MgZn2WN4(100) surface in I-42m, 4.7-Å-thick slab | HSE06 | surface energy σ 2.15 J/m2
Rh8Ni(001) surface in I4/mmm, 7.5-Å-thick slab | PET-OMat-S (machine-learned potential) | surface energy σ 2.36 J/m2
AuCuIn, thin film exposing the (001) face, slab thickness of about 14 Å, indexed in the ordered cell, In atoms nearest the surface replaced with Pd | HISS | vacuum work function 5.06 eV
MgScGa in P6_3/mmc, neutral gallium vacancy (V_{Ga}), supercell size: 36 atoms, reference: pure elements | r2SCAN+D3(BJ)-ATM | E_f 2.56 eV
MoSSe in P3m1, chromium substituting for molybdenum (Cr_{Mo}) (next to 3 S and 3 Se), 1/12 substitution | DD-RSH-CAM | calculated largest E_g near the Fermi energy 0.859 eV | calculated energy of the lowest unoccupied state relative to the highest occupied state 0.859 eV [observed: MoSSe (Janus 1H monolayer, P3m1): optical gap = 1.75 eV (monolayer, 77 K, photoluminescence)]
WAl(001) surface in P4/nmm, 11.6-Å-thick slab | r2SCAN+SOC | vacuum work function 3.61 eV
HfFeZn4 in F-43m, Ti substituting for Hf, 1 in 4 | HSE06 (remark: doubtful: it includes the strain energy of another functional's geometry) | energy of substitution 0.51 eV
LiLa2O3H(010) surface in Immm, 9.3-Å-thick slab | r2SCAN | electron affinity (EA) 1.49 eV
Ag6SnSb in P-6m2 | r2SCAN+rVV10 | formation energy 0.02 eV atom⁻¹
HfZrPtSe6 in Cm, atomically thin sheet, 1L | HSE06 | calculated band gap 1.31 eV
Ca2PdH4 in I4/mmm | HSE06 | calculated largest E_g near the Fermi energy 0.621 eV | calculated energy of the lowest unoccupied state relative to the highest occupied state 0.621 eV
cadmium oxide(0001) surface in P6_3/mmc, 9.5-Å-thick slab | MACE-MPA-0 (machine-learned potential) | surface energy σ 0.45 J/m2 [observed: CdO (Fm-3m): mean surface energy = 0.5 J/m² (rough surface enthalpy from heat of dissolution of powder, heat of solution calorimetry)]
Zr3Co2PdAl3 in P31m, neutral aluminum antisite on the zirconium site (Al_{Zr}), 27-atom supercell | HSE06 | electronic density of states near the Fermi level (within about 0.4 eV) 0.426 states/eV per atom
YMoN3(110) surface in P2_1/m, 11.9-Å-thick slab | PBEsol | electron affinity (EA) 4.18 eV
Cu2GeSSe2 in Cmc21, (100) surface, 11.5 Å film | HSE06 | calculated smallest valence-to-conduction band gap at the same k-point 1.496 eV
Ru2Co3Ni in Pm, neutral boron at an interstitial site (B_{i}), supercell size: 36 atoms, reference: pure elements | PBEsol | E_f 0.63 eV